3R beta-CuCNS in R3m by PBEsol => static dielectric constant κ 5.7
MnS2 in R-3m, +3.6% biaxial strain in the (0001) plane by optB88-vdW => density of states within about 0.2 eV of the Fermi energy 0.243 states/eV per atom, ⟨vF⟩ 1.754 10⁵ m/s, spin polarization near EF -62.66 %, maximum local spin moment 2.967 μB [measured: unstrained MnS2 (pyrite, Pa-3): ordered moment 5 μB (for Mn)]
SrCu2GeS3Se in P1 by PET-OMat-S+D3(BJ) (machine-learned potential) => mean atomic volume 20.8 Å³/atom
tetragonal NaMnSb in P4/nmm, no. 129 by WC => net magnetic moment μ 0.00 μB per atom
orthorhombic BaAg₂MoS₄ in I222, no. 23 by HSE06 (remark: not the ground state) => maximum local spin moment 1.337 μB
trigonal SrInAs in P3m1, no. 156 by PET-OMat-S (machine-learned potential) => elastic stiffness constant C44 25.49 GPa, Poisson's ratio (Voigt–Reuss–Hill average) 0.257, longitudinal wave velocity of the polycrystalline aggregate 3.553 km s⁻¹, vt (polycrystal) 2.033 km s⁻¹, Debye temperature (elastic) 214.5 K
rhombohedral ordered Sc₀.₂Ga₀.₄Al₀.₄N in R3m, no. 160, biaxially strained by +1% in the (0001) plane by HSE12 => mean atomic volume 11.7 Å³/atom
tetragonal HfPt₂Ni in P4/mmm, no. 123 by r²SCAN (remark: without LO-TO splitting) => ω_max(Γ) 188 cm-1
tetragonal AuAlS₂ in I-42d, no. 122 by PBEsol => hole effective mass (harmonic mean over directions) 0.434 m0, maximum zone-centre phonon frequency ω_max of the modelled cell 437.9 cm-1
tetragonal Hf₃ScTi₄As₄ in I4mm, no. 107 by MACE-MPA-0 (machine-learned potential) => mean atomic volume 17.0 Å³/atom
hexagonal RuPd₅ in P-62m, no. 189 by PBEsol => elastic stiffness constant C44 42.48 GPa, Poisson's ratio (Voigt–Reuss–Hill average) 0.372, longitudinal wave velocity of the polycrystalline aggregate 5.037 km s⁻¹, vt (polycrystal) 2.272 km s⁻¹, Debye temperature (elastic) 313.8 K
tetragonal Y₈Si₅C in I-4, no. 82, +2.4% (001) biaxial strain, out-of-plane dimension fixed by HSEsol => density of states within about 0.4 eV of the Fermi energy 0.273 states/eV per atom, strain energy 15.70 meV/atom, average in-plane stress (tensile positive) 4.328 GPa
orthorhombic SiC in I2₁2₁2₁, no. 24, biaxially strained by -1% in the (001) plane by r²SCAN (remark: without LO-TO splitting) => ω_max(Γ) 850 cm-1 [measured: unstrained SiC (3-layer polytype, F-43m): highest zone-centre phonon 795 cm⁻¹ (Raman)]
tetragonal Rb₃CdH₅ in I4/mcm, no. 140 by PBEsol => mean atomic volume 20.6 Å³/atom
hexagonal NaCuS in P-6m2, no. 187 by LDA => computed minimum vertical band gap 0.383 eV
cubic ScAgCuSn in F-43m, no. 216 by PBEsol => compression modulus 104 GPa
tetragonal ZnGa₆SnN₈ in P-42m, no. 111 by r²SCAN => volumetric mass density 6.227 g cm⁻³, average nearest-neighbor distance 1.942 Å, cell length a 4.579 Å, c-axis lattice parameter 9.088 Å, mean distance between the gallium site and the 4 closest atoms 1.959 Å
Sn3GeS2Se6 in P3m1, +1.2% uniaxial strain along [1-100] by HSE06+D3(BJ) => computed minimum vertical band gap 1.098 eV
monoclinic Mg₃O₂Se in Cc, no. 9 by PBEsol => electron effective mass 0.22 m0
zinc blende BeO, biaxially strained by -1% in the (110) plane by SevenNet-0 (machine-learned potential) => strain energy 2.191 meV/atom, average in-plane stress (tensile positive) -5.079 GPa
hexagonal LiLuZn in P-62m, no. 189 by PBEsol => mean atomic volume 19.3 Å³/atom
orthorhombic In₂Al₂N₃As in Cmm2, no. 35 by SG4 (remark: without LO-TO splitting) => ω_max(Γ) 615 cm-1
hexagonal YHfCu₄Al₂ in P-6m2, no. 187 by rVV10 => heat of formation -0.35 eV atom⁻¹
cubic Zn₂Si in Fm-3m, no. 225, biaxially strained by +2% in the (001) plane by HSE12s => computed band gap 0.00 eV
YPt2Si2 in I4/mmm by PBEsol (remark: without LO-TO splitting) => ω_max(Γ) 458 cm-1
Ba2Ca6Zn3Ag in I4mm by MS-B86bl => density of states within about 0.4 eV of the Fermi energy 0.843 states/eV per atom
cubic NbMo in Pm-3m, no. 221 by PET-OMAD-S (machine-learned potential) (remark: without LO-TO splitting) => ω_max(Γ) 246 cm-1
tetragonal V₂Se in P4/nmm, no. 129, lattice fixed to that of V₂Te by rVV10 => density of states within about 0.2 eV of the Fermi energy 0.921 states/eV per atom
trigonal LiTlS in P3m1, no. 156, +2.25% shear, axes [0001] and [1-100] by r²SCAN+D4 => wavenumber of the lowest-lying optical phonon at the Brillouin zone centre (negative if imaginary) 101.9 cm-1, mean electronic dielectric constant ε∞ 6.225, mean long-wavelength refractive index 2.495
hexagonal AgNiP in P-6m2, no. 187 by PBEsol => wavenumber of the lowest-lying optical phonon at the Brillouin zone centre (negative if imaginary) 125.6 cm-1
HfTi2ZrO8 in Imm2 by HSE06 => computed band gap 3.96 eV
monoclinic Na₂CdGeSe₂S₂ in C2, no. 5 by PBEsol => heat of formation -0.74 eV atom⁻¹